Simulation summary

Crystal & Space group & Functional & Cell volume per atom [Å3/atom] & experiment \\
\hline
Sn$_4$RuMg & #140 & PET-OMat-S (machine-learned potential) & 22 & volume 21.21 Å³/atom (diffraction) \\
PdPtSe$_4$ & #14 & rev-vdW-DF2 & 22 & - \\
YAgO$_2$ & #166 & PBE & 15 & - \\
HfAl$_2$PbO$_6$ & #123 & PBEsol & 10 & - \\